{"compound": "Na2Li2TeSe3", "space_group": "P3m1", "system": "at 1.5 GPa", "method": "PET-MAD-S 1.6 (machine-learned potential)", "volume per atom [Å³/atom]": 22.5}
{"compound": "ZnMgSeTe", "space_group": "Pmm2", "system": "+0.5% biaxial strain in the (001) plane", "method": "DFT-HSE06", "calculated VBM–CBM gap [eV]": 2.23}
{"compound": "AuAg2Br3", "space_group": "P-3m1", "method": "PET-OMat-S (machine-learned potential)", "remark": "without LO-TO splitting", "highest Γ-point phonon frequency [1/cm]": 118}
{"compound": "GeSb2S4", "space_group": "R3m", "system": "-0.5% uniaxial strain along [0001]", "method": "DFT (LDA)", "calculated E_g (direct) [eV]": 0.251}
{"compound": "KBiO3", "space_group": "R-3c", "method": "DFT-PBE", "crystallographic density D_x [g/cm³]": 6.393, "mean nearest-neighbour distance [angstrom]": 2.261, "a-axis lattice constant [angstrom]": 6.049, "unit cell dimension c [angstrom]": 14.56, "avg. NN distance at the K site (3 neighbors) [angstrom]": 2.704}
{"compound": "YCaAsS", "space_group": "P4/mmm", "method": "DFT-PBEsol", "a-axis lattice constant [angstrom]": 4.027, "unit cell dimension c [angstrom]": 5.703, "crystallographic density D_x [g/cm³]": 4.237, "mean nearest-neighbour distance [angstrom]": 2.847}
{"compound": "B2AlP2Sb", "space_group": "P3m1", "method": "DFT-PBE", "B_0 [GPa]": 99}
{"compound": "NiCoO2", "space_group": "P4/mmm", "method": "DFT-r2SCAN", "remark": "not the ground state; doubtful: it includes the strain energy of another functional's geometry", "E_f [eV/atom]": -1.03}
{"compound": "TiCr3Al2C2", "space_group": "P3m1", "system": "-2.4% uniaxial strain along [11-20]", "method": "PET-OMAD-S (machine-learned potential)", "volume per atom [Å³/atom]": 11.3}
{"compound": "Zr2SrBaO6", "space_group": "P4/mmm", "method": "PBE0@PBE", "calculated VBM–CBM gap [eV]": 5.84}
{"compound": "CaRbClI2", "space_group": "P4/mmm", "system": "at 4 GPa", "method": "revPBE", "calculated VBM–CBM gap [eV]": 3.83}
{"compound": "Al4PAs3", "space_group": "Amm2", "method": "DFT-PBEsol", "direction-averaged hole mass m_h (harmonic mean) [mₑ]": 0.256, "isotropic shear modulus μ (Hill approximation) [GPa]": 41.07, "isotropic Young's modulus in the Voigt–Reuss–Hill (VRH) scheme [GPa]": 104.3, "polycrystalline Poisson's ratio ν (Hill average)": 0.270, "estimated Vickers hardness (empirical correlation) [GPa]": 6.201}
{"compound": "quartz (silica)", "space_group": "P3221", "system": "-2% biaxial strain in the (0001) plane", "measured": "unstrained SiO2 (P3221): volume = 12.57 Å³/atom (diffraction)", "method": "PET-OMAD-S+D3(BJ) (machine-learned potential)", "volume per atom [Å³/atom]": 11.9}
{"compound": "WPI", "space_group": "P-6m2", "method": "DFT (LDA)", "B_0 [GPa]": 82}
{"compound": "Sn4SSe3", "space_group": "Imma", "method": "DFT-PBEsol", "E_f [eV/atom]": -0.49}
{"compound": "tungstenite (tungsten disulfide)", "space_group": "P63/mmc", "method": "rVV10", "minimum optical phonon frequency ω_min at the Γ point (imaginary modes negative) [1/cm]": 25.25}
{"compound": "Ga3InP4", "space_group": "R3m", "system": "+3% biaxial strain in the (0001) plane", "method": "DFT-HSE06", "calculated E_g (direct) [eV]": 1.546}
{"compound": "Mo4Ta3", "space_group": "C2/m", "method": "DFT-PBEsol", "remark": "doubtful: it includes the strain energy of another functional's geometry", "E_f [eV/atom]": -0.17}
{"compound": "Li2SbNbO6", "space_group": "R-3", "system": "+2% uniaxial strain along [11-20], other dimensions held", "method": "DFT-PBEsol", "calculated E_g (direct) [eV]": 3.193}
{"compound": "tetragonal WSi2", "space_group": "I4/mmm", "measured": "WSi2 (I4/mmm): highest zone-centre phonon = 450 cm⁻¹ (film, Raman scattering)", "method": "PW91", "remark": "without LO-TO splitting", "highest Γ-point phonon frequency [1/cm]": 430}
{"compound": "SnSi2Ge3", "space_group": "Cc", "system": "+0.75% biaxial strain in the (001) plane", "method": "r²SCAN+rVV10", "direction-averaged hole mass m_h (harmonic mean) [mₑ]": 0.116}
{"compound": "Si5C4Ge", "space_group": "Cm", "method": "GFN1-xTB (tight binding)", "volume per atom [Å³/atom]": 13.3}
{"compound": "Zn2HgCd3Se6", "space_group": "P3m1", "system": "+0.75% biaxial strain in the (0001) plane", "method": "HSE06@PBE", "calculated E_g (direct) [eV]": 0.928}
{"compound": "sodium chromium pyrophosphate (NaCrP2O7)", "space_group": "P21", "method": "DFT-r2SCAN", "net magnetization [μB/atom]": 0.27}